## Bi<sub>2</sub>OS<sub>2</sub> [Cmc2<sub>1</sub>]
revTPSS results
calculated lowest direct bandgap: 1.585 eV
expt.: Bi2OS2 (tetragonal layered, CeOBiS2 type, P4/nmm): band gap = 0.99 eV (powder, diffuse reflectance)

## ordered Ge<sub>0.5</sub>Si<sub>0.5</sub>C [R3m], under an applied pressure of 15 GPa
GFN1-xTB (tight binding) results
calculated lowest direct bandgap: 1.919 eV

## NaYRuH<sub>6</sub> [F-43m]
hybrid DFT (HSE06) results
calculated lowest direct bandgap: 3.997 eV

## MoN<sub>2</sub> [P6<sub>3</sub>/mmc], uniaxially strained by +2.4% along [1-100], zero transverse strain
RS-DDH results
calculated lowest direct bandgap: 1.367 eV